Calculated properties

B2O3 in C2
functional: r2SCAN+rVV10
volume: 14 Å³/atom
experiment: B2O3 (P3121): volume = 9.05 Å³/atom (diffraction)

copper thorium nitride CuTh2N3 in R-3m
functional: r²SCAN
calculated least direct gap: 1.57 eV

lanthanum cadmium carbide La3Cd2C in P4_132
functional: r²SCAN
energy of formation: -0.3 eV/atom

Ba-Ca-Pt compound BaCaPt in Pnma
functional: r²SCAN
least plasma energy over polarisations: 2.16 eV
share of sunlight that a flat surface absorbs: 44 %
plasmonic quality −ε1/ε2 at 555 nm: 0.73
reflectance at 555 nm: 62 %
transmittance of daylight through a film 10 nm thick: 53 %
contrast of the reflectance between polarisations at 555 nm: 8 points